crystal & space group & theory & result & experiment \\
\hline
trigonal Sc$_{2}$Cs$_{3}$Br$_{9}$ & P$\bar{3}$m1 & HSE06 hybrid DFT & calculated band-gap energy 4.12 eV & - \\
triclinic Ni$_{7}$Co$_{2}$Hf$_{5}$Sc$_{5}$ & P1 & r2SCAN meta-GGA & volume per atom 16.3 Å³/atom & - \\
monoclinic Bi$_{2}$SiO$_{5}$ (bismuth metasilicate) & C2/c & r2SCAN meta-GGA & net magnetization 0.00 μ_B/atom & - \\
stannite-type copper manganese tin selenide & - & r2SCAN meta-GGA & net magnetization 0.00 μ_B/atom & - \\
trigonal Sn$_{2}$Li$_{9}$Si & P3m1 & a learned potential, on a structure that the potential relaxed and DFT didn't & V$_{MLIP}$ (MLIP-relaxed geometry, not DFT-relaxed) 16.35 Å³/atom; ΔE$_{f}$ with both energy and relaxation from an ML potential instead of DFT -0.356 eV/atom; ΔE$_{MLIP}$ vs. competing phases (MLIP-relaxed, not DFT-relaxed) 25 meV atom⁻¹ & - \\
tetragonal ZnGeN$_{2}$ (zinc germanium nitride) & P$\bar{4}$2c & r2SCAN meta-GGA & ΔE$_{f}$ -0.29 eV/atom & - \\
tetragonal MoPdLiF$_{6}$ & P4$_{2}$nm & r²SCAN+U & calculated band-gap energy 1.58 eV & - \\
monoclinic FePS$_{4}$ & C2/m & r²SCAN+rVV10 & maximum atomic magnetic moment μ$_{max}$ 3.62 μ_B; saturation magnetization 0.00 T; energy change from FM to the most stable non-FM ordering -160 meV per magnetic atom & - \\
tetragonal RuTa & - & r2SCAN meta-GGA & volume per atom 15.7 Å³/atom & volume = 15.96 Å³/atom (diffraction) \\
Cs2CaTa2O7 & Fmm2 & r2SCAN meta-GGA & net magnetization 0.00 μ_B/atom & - \\
orthorhombic Ti$_{4}$FeMgO$_{10}$ & Amm2 & r²SCAN+U & maximum atomic magnetic moment μ$_{max}$ 3.40 μ_B; saturation magnetization 0.00 T; energy change from FM to the most stable non-FM ordering -12 meV per magnetic atom & - \\
KCdTl & Imma & r2SCAN meta-GGA & net magnetization 0.00 μ_B/atom & - \\
Pb3PO2F7 & Amm2 & HSE06 hybrid DFT & calculated minimum direct energy gap 6.27 eV & - \\
hexagonal RuNbAs & P$\bar{6}$2m & DFT (PBEsol) & net magnetization 0.00 μ_B/atom & - \\
orthorhombic NbMnLiO$_{4}$ & Imma & r²SCAN+U & net magnetization 0.00 μ_B/atom & - \\
orthorhombic GaLi$_{2}$NaP$_{2}$ & Pmc2$_{1}$ & DD-r²SCANH with spin-orbit coupling & DD-r2SCANH minimum direct gap minus fundamental gap 0.00 eV & - \\